With r2SCAN meta-GGA, we obtain for cubic Fe15Ti16As (space group Fm-3m) a largest atomic moment of 2.05 μB, a magnetisation of 0.22 T and a size of the spin polarisation at Fermi level of 11 %. Calculations on triclinic TcCd8Hg3Te12 (space group P1) with r2SCAN+rVV10 yield a largest atomic moment of 3.41 μB, a magnetisation of 0.00 T and a lead of parallel spins over the best other order of -12 meV per magnetic atom. With r2SCAN+U, we obtain for rhombohedral WCaF6 (space group R-3) (remark: the magnetic order is undecided) a largest atomic moment of 0.96 μB, a magnetisation of 0.18 T and a lead of parallel spins over the best other order of 0.0 meV per magnetic atom. With r2SCAN0, we obtain for ScMoO4 (space group Pbcn) a largest atomic moment of 0.51 μB, a magnetisation of 0.00 T and a lead of parallel spins over the best other order of -1 meV per magnetic atom. Calculations on orthorhombic OsNiO4 (space group Cmmm) with r2SCAN meta-GGA yield a largest atomic moment of 1.43 μB, a magnetisation of 0.18 T, a size of the spin polarisation at Fermi level of 32 % and a lead of parallel spins over the best other order of 28 meV per magnetic atom. Calculations on hexagonal GeMo31S64 (space group P-6m2) with r2SCAN+rVV10 yield a largest atomic moment of 0.27 μB, a magnetisation of 0.00 T and a lead of parallel spins over the best other order of -5 meV per magnetic atom. Calculations on tetragonal Co2PuB2 (space group I4/mmm) with r2SCAN meta-GGA yield a largest atomic moment of 4.69 μB, a magnetisation of 0.98 T and a size of the spin polarisation at Fermi level of 47 %. Calculations on monoclinic RhFe8Cu16Si7Se32 (space group C2) with r2SCAN meta-GGA yield a largest atomic moment of 3.28 μB, a magnetisation of 0.00 T and a lead of parallel spins over the best other order of -10 meV per magnetic atom. Calculations on monoclinic RhAl7La24O48 (space group Cm) with HSE06 hybrid DFT (remark: the magnetic order is undecided) yield a largest atomic moment of 1.00 μB and a magnetisation of 0.02 T. Calculations on GdFe2Ge2 (space group I4/mmm) with r2SCAN meta-GGA (remark: the magnetic order is undecided) yield a largest atomic moment of 7.07 μB, a magnetisation of 1.71 T, a size of the spin polarisation at Fermi level of 5 % and a lead of parallel spins over the best other order of 3 meV per magnetic atom. Calculations on triclinic Pt40Fe15Zr (space group P1) with r2SCAN meta-GGA yield a largest atomic moment of 3.45 μB, a magnetisation of 0.88 T, a size of the spin polarisation at Fermi level of 54 % and a lead of parallel spins over the best other order of 27 meV per magnetic atom. With r2SCAN meta-GGA, we obtain for tetragonal Al2CuMn (space group I4/mmm) a largest atomic moment of 3.08 μB, a magnetisation of 0.00 T, a size of the spin polarisation at Fermi level of 0.00 % and a lead of parallel spins over the best other order of -153 meV per magnetic atom. With r2SCAN+D4, we obtain for triclinic VS2Cl2 (space group P-1) a largest atomic moment of 1.11 μB, a magnetisation of 0.00 T and a lead of parallel spins over the best other order of -38 meV per magnetic atom. With DFT (PBEsol), we obtain for orthorhombic CrYB4 (space group Pbam) a largest atomic moment of 0.73 μB, a magnetisation of 0.00 T and a lead of parallel spins over the best other order of -20 meV per magnetic atom. Calculations on orthorhombic Co2(AsO4)(OH) (cobalt hydroxyarsenate) (space group Pnnm) with r2SCAN+U yield a largest atomic moment of 2.62 μB, a magnetisation of 0.00 T and a lead of parallel spins over the best other order of -12 meV per magnetic atom. With DFT (PBEsol), we obtain for tetragonal Mn2LaSi2 (space group I4/mmm) (remark: the magnetic order is undecided) a largest atomic moment of 1.75 μB, a magnetisation of 0.00 T, a size of the spin polarisation at Fermi level of 0.00 % and a lead of parallel spins over the best other order of -3 meV per magnetic atom. Experimentally, it has an ordered moment of 2.4 μB (for Mn, 2 K, neutron diffraction) and a net moment of 0.688 μB/atom (give or take 0.08, the ferromagnetic component of a canted order, at 3 K, by neutron diffraction, on a powder). Calculations on orthorhombic FeMnSiO5 (space group Pnnm) with r2SCAN+U yield a largest atomic moment of 3.90 μB, a magnetisation of 0.00 T and a lead of parallel spins over the best other order of -56 meV per magnetic atom. Calculations on rhombohedral CaCoTiP3O12 (space group R3c) with r2SCAN meta-GGA yield a largest atomic moment of 2.99 μB, a magnetisation of 0.00 T and a lead of parallel spins over the best other order of -37 meV per magnetic atom. With r2SCAN meta-GGA, we obtain for orthorhombic W23MnN48 (space group C222) (remark: the magnetic order is undecided) a largest atomic moment of 0.73 μB, a magnetisation of 0.01 T and a lead of parallel spins over the best other order of 3 meV per magnetic atom. Calculations on orthorhombic BiCo5Y12 (space group Immm) with r2SCAN meta-GGA (remark: the magnetic order is undecided) yield a largest atomic moment of 1.52 μB, a magnetisation of 0.00 T, a size of the spin polarisation at Fermi level of 0.00 % and a lead of parallel spins over the best other order of -9 meV per magnetic atom. With r2SCAN meta-GGA, we obtain for tetragonal Ni23Co8Fe (space group P4/mmm) a largest atomic moment of 3.03 μB, a magnetisation of 1.21 T, a size of the spin polarisation at Fermi level of 77 % and a lead of parallel spins over the best other order of 40 meV per magnetic atom. With r2SCAN meta-GGA, we obtain for monoclinic Fe3Mn7 (space group P21) (remark: the magnetic order is undecided) a largest atomic moment of 3.82 μB, a magnetisation of 0.91 T and a size of the spin polarisation at Fermi level of 17 %. Calculations on monoclinic Lu11Y12PdO48 (space group Cm) with r2SCAN meta-GGA (remark: the magnetic order is undecided) yield a largest atomic moment of 1.51 μB, a magnetisation of 0.04 T and a lead of parallel spins over the best other order of 0.0 meV per magnetic atom. Calculations on triclinic VNb24La7O72 (space group P1) with r2SCAN meta-GGA (remark: the magnetic order is undecided) yield a largest atomic moment of 1.48 μB and a magnetisation of 0.02 T.